First-principles data

r2SCAN predicts that chopinite Mg3P2O8 [P21/c, no. 14] has an average partial charge on magnesium by Bader partitioning of 1.78 e, an average partial charge on phosphorus by Bader partitioning of 3.86 e and an average partial charge on oxygen by Bader partitioning of -1.63 e.

r2SCAN+rVV10 predicts that C11H19NO5 [P21] has a nearest-neighbour bond length d(H–O) of 1.00 Å, a nearest-neighbour bond length d(C–H) of 1.09 Å, a nearest-neighbour bond length d(C–O) of 1.22 Å and a nearest-neighbour bond length d(C–N) of 1.34 Å.

r2SCAN predicts that CaIn3Ga [C2/m] has a resistivity–mean free path product along the worst axis of 33.1 ×10⁻¹⁶ Ω m².

r2SCAN+rVV10 gives monoclinic I2AsF6 [C2/m, no. 12] an effective mass of electrons of 17.00 m₀.

r2SCAN gives cubic NiMgY4 [F-43m, no. 216] a net magnetization of 0.058 T and a spin polarisation P(EF) of -7 %.

r2SCAN+rVV10 shifted to the HSE06 gap predicts that monoclinic CeBr2Cl6 [C2/c, no. 15] has a n∞ of 2.00, an ε∞ of 4.01, a n at 589 nm of 2.19, a birefringence Δn at long wavelengths of 0.369, a birefringence Δn at 589 nm of 0.406 and a photon energy at which the direct absorption coefficient reaches 1 μm⁻¹ of 2.14 eV.

r2SCAN+rVV10 predicts that orthorhombic RbFrSb3 [Fmmm, no. 69] has a ΔEf of -0.45 eV atom⁻¹.

r2SCAN predicts that hexagonal Fe3Ta7B8 [P6/mmm, no. 191] has a C11 of 505 GPa, a C12 of 136 GPa, a C13 of 188 GPa, a C33 of 498 GPa and a C44 of 256 GPa.

r2SCAN shifted to the HSE06 gap gives triclinic Pu2PaMnO8 [P-1, no. 2] a n∞ of 2.31, an ε∞ of 5.36, a n at 589 nm of 2.43, a birefringence Δn at long wavelengths of 0.197, a birefringence Δn at 589 nm of 0.234 and a photon energy at which the direct absorption coefficient reaches 1 μm⁻¹ of 2.87 eV.

r2SCAN+rVV10 predicts that Ti3TeS8 [R-3m] has a Ti 3d PDOS per atom integrated over occupied states of 2.6, a Te 5s PDOS per atom integrated over occupied states of 1.9, an occupied Te 5s band centre relative to the VBM of -11.47 eV, a Te 5p PDOS per atom integrated over occupied states of 2.9, a S 3p PDOS per atom integrated over occupied states of 4.6 and an occupied S 3p band centre relative to the VBM of -2.67 eV.

r2SCAN+rVV10 predicts that Sr2InBi2 [Cmc21] has a C44 of 11.6 GPa, a C55 of 17.3 GPa and a C66 of 14.2 GPa.

r2SCAN+rVV10 predicts that monoclinic Cu3Se2O6I2 [C2/m, no. 12] has a magnitude of the Cu spin magnetic moment with spin-orbit coupling of 0.55 Bohr magnetons.

In experiments on MgP4 (P21/c), the volume is 19.46 Å³/atom (diffraction). r2SCAN predicts that MgP4 [P41212] has a volume of 19.7 Å^3/atom.

r2SCAN shifted to the HSE06 gap gives trigonal Bi3Ag25O18 [P-3, no. 147] a calculated absorption onset energy minus bandgap of 0.12 eV, a photon energy at which the direct absorption coefficient reaches 10 μm⁻¹ of 2.87 eV, an optical absorption coefficient for vertical transitions at a wavelength of 589 nm of 8.6 per μm and an ideal solar cell efficiency η (thickness L = 0.5 μm, direct absorption) of 29.1 %.

r2SCAN+rVV10 shifted to the HSE06 gap predicts that rhombohedral HfDy3Cs3S8 [R-3m, no. 166] has a n∞ of 2.20, an ε∞ of 4.84, a n at 589 nm of 2.32, a birefringence Δn at long wavelengths of 0.102, a birefringence Δn at 589 nm of 0.136 and a photon energy at which the direct absorption coefficient reaches 1 μm⁻¹ of 3.39 eV.

r2SCAN predicts that IrPt3 [R-3m] has a nearest-neighbour bond length d(Ir–Pt) of 2.72 Å and a smallest platinum–platinum separation d_min of 2.78 Å.

r2SCAN predicts that orthorhombic Zn2Pd2Ca3 [Pbcm, no. 57] has an avg. Bader vol. (Ca) of 15.4 Å^3, an avg. Bader vol. (Pd) of 29.7 Å^3 and an avg. Bader vol. (Zn) of 26.1 Å^3.

r2SCAN+rVV10 gives monoclinic BiY3Se6 [P21/m, no. 11] an electron effective mass along [010] of 0.45 m₀, an effective mass of electrons along the crystallographic c axis of 2.3 m₀ and an electron effective mass perpendicular to the bc plane of 21 m₀.

r2SCAN gives V5Fe4P4 [I4/m] a C16 of -7.9 GPa.

HSE06 gives rhombohedral Be2SrBaCl8 [R-3, no. 148] a calculated minimum direct energy gap of 7.06 eV and a calculated energy gap including spin-orbit interaction of 6.91 eV.

r2SCAN+rVV10 gives C14H26CdN2O14S2 [P-1] an avg. Bader vol. (N) of 15.1 Å^3, an avg. Bader vol. (H) of 3.5 Å^3, an avg. Bader vol. (Cd) of 14.7 Å^3, an avg. Bader vol. (C) of 10.5 Å^3, an avg. Bader vol. (O) of 17.8 Å^3 and an avg. Bader vol. (S) of 5.1 Å^3.

Experimentally, CaIrO3 (Cmcm) has a Debye temperature of 433 K (polycrystal, calorimetric, Cp/T against T^2 below 14 K). r2SCAN predicts that CaIrO3 [P6322] (remark: metallic, and in good metals electrons carry most of the heat) has a B/G ratio of 2.58, a vl of 5.03 km s⁻¹, a shear wave velocity of 2.54 km s⁻¹, a mean acoustic wave velocity of 2.85 km s⁻¹, a Debye temperature of 356 K and a κL,min of 0.99 W/m-K.

r2SCAN gives orthorhombic IrNb8 [Fmmm, no. 69] a volume of 17.4 Å^3/atom.

r2SCAN predicts that the 99Ru Mössbauer parameters of orthorhombic Ru4Tb3Si12 [Cmce, no. 64] has a ⟨δ⟩ relative to Ru metal of -0.28 mm/s.